DFT results

Compound, Space group, System, Theory, Remark, Calculated bandgap [eV], experimental value
brownmillerite Ba2In2O5, -, -, B3LYP, -, 2.5, "optical gap 2.94 eV (at an unstated temperature, by diffuse reflectance spectroscopy, on a polycrystal)"
SbFeO3, Pm, -, DFT (PBEsol), not the ground state, 0.0, -
Mn2Fe, C2/c, -, TM, -, 0.0, -
AgSn, Cmcm, -, HISS, -, 0.0, -
Ra2YMoO6, Fm-3m, +0.75% biaxial strain in the (001) plane, DFT (LDA), -, 0.0, -
CoCu2, P-3m1, -, HISS, -, 0.0, -
BaAsH, R3m, -, DFT (r2SCAN), -, 1.0, -
wurtzite-stannite MgCu2SiS4, -, +1.5% biaxial strain in the (001) plane, DFT (LDA), -, 1.6, "unstrained MgCu2SiS4 (Pmn21): band gap 3.2 eV (powder, UV/Vis/NIR diffuse reflectance)"
Pb2ZrTiO6, Cm, "-4.5% biaxial strain in the (010) plane, other dimensions held", hybrid DFT (HSE06), -, 3.3, -
PdAuCu, I4mm, -, SOGGA11, doubtful: it relaxed to a cell whose proportions differ from the given one's by over 8%, 0.0, -
Hf2N2S, Immm, -3.6% uniaxial strain along [010], DFT (r2SCAN), -, 2.6, -
Na2Be2AsP, C2/m, -, hybrid DFT (HSE06), -, 1.9, -
CsIO3, R3m, -, mBJ, -, 4.2, band gap 4.2 eV (powder)
LaY2TiO, P4/mmm, -, SCAN+rVV10, -, 0.0, -
AgGaI4, I-4, at 3 GPa, r2SCAN+D3(BJ)-ATM, -, 2.3, -
Sc2SSe2, Immm, at 3 GPa, hybrid DFT (HSE06), -, 1.1, -
tetragonal PbTiO3, -, +3% shear strain between [110] and [001], N12-SX, -, 3.3, -
3R-WS2, R3m, -, optB88-vdW, -, 1.1, optical gap 2.07 eV (3R)
BiSbGeO5, Cm, +2.4% uniaxial strain along [001], hybrid DFT (HSE06), -, 3.4, -
Cu2SiS3, Cmc21, -, hybrid DFT (HSE06), -, 2.3, Cu2SiS3 (Cc): band gap 2.56 eV (powder)
Ba2NiAgAs2, P-6m2, -, hybrid DFT (HSE06), -, 0.0, -
Sc4Zr2Al2ON, I4/mmm, on the lattice of Sc4Zr2In2ON, hybrid DFT (HSE06), -, 0.0, -
GaAlO2, R-3m, -1.2% uniaxial strain along [1-100], hybrid DFT (HSE06), doubtful, 0.9, -
Mg5ZnO6, P-3m1, -, DSH, -, 7.0, -